Calculated properties

We ran bond-order (force field) on zinc-blende GaAs (remark: without LO-TO splitting) and found that its top zone-centre optical mode is 305 cm⁻¹. Measurements on it find a highest zone-centre phonon of 267.5 cm⁻¹ (zone-centre TO phonon). We ran PET-OMat-S+D3(BJ) (machine-learned potential) on Zr$_2$HfSiO$_8$ in C2/m and found that its volume is 11.4 Å³/atom. When CdZnSe2 in P-4m2 is calculated with LDA, the calculated direct band gap is 0.420 eV. When CdZnSe2 (alloy, F-43m) is measured, the band gap is 2.1 eV (experimental value quoted from Adachi's 2009 compilation). When Sn$_2$Zn$_3$Pt$_3$ in Pm (uniaxially strained by +0.8% along [010]) is calculated with PBE, the volume is 19.0 Å³/atom. We ran PBEsol on PbCsBr$_2$I in P4/mmm (biaxial ε$_∥$ = +1.6%, (100) plane) and found that its lowest Γ-point phonon frequency excluding acoustic modes (imaginary reported as negative) is -31.90 cm⁻¹. When Ag4Cu3Al in Pmm2 (+2% biaxial strain in the (100) plane) is calculated with EAM (force field), the volume is 15.7 Å³/atom. When B20 NiSi is calculated with vdW-DF-C09, the electronic density of states near the Fermi level (within about 0.2 eV) is 0.331 states/eV per atom. We ran PBEsol on Al$_2$Ga$_4$P$_5$Sb in Cm and found that its hole conductivity effective mass (directional harmonic mean) is 0.202 m_0. When GaIn$_2$N$_2$As in P3m1 (uniaxially strained by +1% along [0001]) is calculated with r²SCAN, the calculated energy gap is 0.00 eV. We ran PBE on HfZrN2 in P4/mmm and found that its a-axis lattice constant is 3.229 Å, its unit cell dimension c is 4.563 Å, its volumetric mass density is 10.39 g/cm3 and its avg. NN distance r$_{NN}$ is 2.281 Å. We ran HSE06@PBE on Zr$_2$GeSiO$_8$ in I$\bar{4}$ and found that its calculated energy gap is 6.22 eV. We ran PBEsol on ZrCo$_6$SiGe$_5$ in P6mm (at 5 gigapascals) and found that its a-axis lattice constant is 4.925 Å, its unit cell dimension c is 7.646 Å, its volumetric mass density is 8.643 g/cm3, its avg. NN distance r$_{NN}$ is 2.403 Å, its minimum first-shell coordination distance d$_{min}$ of Co is 2.376 Å and its largest Co–ligand distance in the first coordination shell is 2.572 Å.